Simulation summary

Formula; Space group; Theory; Volume [Å3/atom]; observed
Al2Cu; C2/m, monoclinic; EAM (force field); 13.5; Al2Cu (I4/mcm): volume = 14.96 Å³/atom (diffraction)
alpha-quartz GeO2; -; GGA-PBE; 14.4; volume = 13.53 Å³/atom (diffraction)
CdGeS2; Pm, monoclinic; GGA-PBEsol; 19.7; -
rutile O2Ru; -; MACE-MPA-0 (machine-learned potential); 11.0; volume = 10.45 Å³/atom (diffraction)
VCo2Ni; R-3m; SevenNet-0 (machine-learned potential); 10.9; -
Co4HfSi4Zr; C2/m, monoclinic; GGA-PBE; 13.4; -
AgCd4Cu7; Amm2, orthorhombic; PBE+D4; 15.1; -
NbSe8TaW2; Pmm2, orthorhombic; GFN1-xTB (tight binding); 18.5; -
Li3Se3Tl; Pm-3m, cubic; revPBE; 26.2; -
InN4Sc3; Pm-3m, cubic; r²SCAN; 11.8; -
Sn3GeTe2Se2; Cm; PET-OMat-S (machine-learned potential); 30.4; -
InO3V; R-3, rhombohedral; GGA-PBEsol; 24.0; -
Br4InRb; P21/c, monoclinic; PET-MAD-S 1.6+D3(BJ) (machine-learned potential); 33.9; -
Sn; Fm-3m, cubic; PET-OMat-S (machine-learned potential); 28.0; Sn (I41/amd): volume = 27.05 Å³/atom (diffraction)
MoSe4W; Pmma, orthorhombic; PBE+D3(BJ); 19.8; -
Hf2ZrSnO8; I-42m; SevenNet-l3i5 (machine-learned potential); 11.6; -
CdTe4Zn3; P63mc, hexagonal; GGA-PBEsol; 29.4; -
Nb3V; Fm-3m, cubic; PET-OMAD-S (machine-learned potential); 16.4; -
GeSi3W2; Amm2, orthorhombic; SevenNet-l3i5 (machine-learned potential); 14.1; -
Ta3W5; Pmmm, orthorhombic; PET-OMat-S (machine-learned potential); 16.8; -
AlRu3Sc2; P-3m1, trigonal; GGA-PBE; 15.5; -
ClF6I; Cm, monoclinic; PET-MAD-S 1.6+D3(BJ) (machine-learned potential); 15.6; -
MnSb2Si; P3m1, trigonal; PET-OMat-S (machine-learned potential); 28.8; -
B2CsNa4O6Rb; Pmm2, orthorhombic; MACE-MPA-0 (machine-learned potential); 14.7; -